First-principles data

Formula  Space group  lab value  Functional  Remark  Result
rubidium hexafluorozirconate  No. 164  -  B3LYP  the highest polar mode's  TO phonon wavenumber at the Brillouin zone centre 488 cm⁻¹
rock-salt CoO  Fm-3m  highest zone-centre phonon = 335.7 cm⁻¹ (rocksalt, paramagnetic, single crystal, 295 K, infrared reflectivity)  PBE0  without LO-TO splitting  maximum zone-center phonon frequency (no LO-TO splitting) 345 cm⁻¹
YCu  No. 221  a = 3.476 Å  HSE06+D3  -  a 3.417 Å
pyrochlore yttrium dititanate  -  a = 10.09 Å (pyrochlore, X-ray diffraction)  vdW-DF3-opt2  -  a 10.093 Å
C15 HfMo2  -  volume = 17.97 Å³/atom (diffraction)  RPBE  -  average volume per atom 18 A^3/atom
spinel cadmium chromium sulfide  No. 227  a = 10.21 Å (spinel)  vdW-DF3-opt2  -  a 10.227 Å
natalyite (NaVSi2O6)  -  -  RPBE  -  V spin magnetic moment ms 1.49 μB
NaYTe4O10  No. 133  volume = 16.82 Å³/atom (298 K, diffraction)  vdW-DF2  -  average volume per atom 18 A^3/atom
silver pyrovanadate  No. 61  -  PBE  it relaxed far from the starting structure  enthalpy of formation -1.3 eV/atom
Na3VB6O13  No. 19  volume = 10.77 Å³/atom (273 K, diffraction)  HSE06+D3  -  average volume per atom 10 A^3/atom
AuTeI  No. 14  -  r2SCAN0  -  enthalpy of formation -0.2 eV/atom
NaV2O4  No. 15  -  HSE06  -  enthalpy of formation -2.5 eV/atom
Fe4O5  No. 63  -  PBE+D3  D3 may have made this false  Fe spin magnetic moment ms 3.41 μB; O spin magnetic moment ms 0.13 μB
Hf2Au  I4/mmm  -  PET-OMat (a learned potential that was trained on PBE), at its own relaxed structure and not DFT's  -  enthalpy of formation -0.5 eV/atom
rhombohedral bismuth selenide  No. 166  a = 4.129, c = 28.6 Å (C33)  BEEF-vdW  -  a 4.226 Å; cell parameter along the c axis 31.327 Å
silver aluminum telluride  No. 122  band gap = 2.35 eV  r2SCAN+D4  -  computed bandgap 1.8 eV
tetragonal sodium thioantimonate  -  volume = 23.39 Å³/atom (diffraction)  PBE+D3  -  average volume per atom 22 A^3/atom
YbFe2O4  No. 166  -  r2SCAN+rVV10, corrected for spin-orbit coupling  -  enthalpy of formation -2.3 eV/atom
Heusler Ru2HfSn  -  -  B3LYP  -  a 6.466 Å
LuPd3  Pm-3m  -  vdW-DF-cx  -  enthalpy of formation -0.9 eV/atom
hexagonal cadmium selenide  -  volume = 28.05 Å³/atom (diffraction)  optB88-vdW  -  average volume per atom 29 A^3/atom
CsCl-type RuGa  -  formation enthalpy = -70.8 kJ/mol, or -0.367 eV per atom (give or take 0.024, by direct synthesis calorimetry)  revTPSS  -  enthalpy of formation -0.4 eV/atom
zirconium trichloride  No. 193  ZrCl3 (C2/m): volume = 40.84 Å³/atom (diffraction)  LDA  -  average volume per atom 25 A^3/atom
NiO  Fm-3m  electronic permittivity = 5.7 (298 K)  PBEsol+U  on the crystal relaxed again in that, with a U of 6.2 eV on Ni  clamped-ion dielectric permittivity ε(∞) 5.80
double perovskite cesium sodium iron chloride  No. 225  -  optB88-vdW  -  enthalpy of formation -1.8 eV/atom
anglesite (PbSO4)  Pnma  cohesive energy = 2390.4 kJ/mol (standard enthalpy of atomisation at 298 K)  r2SCAN  -  energy required to separate the solid into free neutral atoms 4.41 eV/atom
beta-strontium cyanamide  -  SrCN2 (phase not stated): formation enthalpy = -72.5 kcal/mol (298 K)  r2SCAN+D3  -  enthalpy of formation -1.0 eV/atom
SeCl4  C2/c  -  revPBE  it relaxed far from the starting structure  a 20.425 Å; cell parameter along the b axis 11.198 Å; cell parameter along the c axis 20.422 Å; lattice parameter β 119.90 degrees
C15 ZrCo2  Fd-3m  -  MS2  -  Zr spin magnetic moment ms 0.11 μB; Co spin magnetic moment ms 0.95 μB
cobalt ferrite  No. 74  CoFe2O4 (spinel, Fd-3m): saturation moment per atom = 0.529 μB  rev-vdW-DF2  -  magnetization M 0.4 μB per atom
hcp Co  P63/mmc  a = 2.507, c = 4.069 Å (hcp, 298 K)  revTPSS  -  a 2.455 Å; cell parameter along the c axis 3.973 Å
CeCu2Si2  No. 139  bulk modulus = 112 GPa (powder, synchrotron X-ray equation of state in a diamond-anvil cell)  AM05  -  bulk modulus B 129 GPa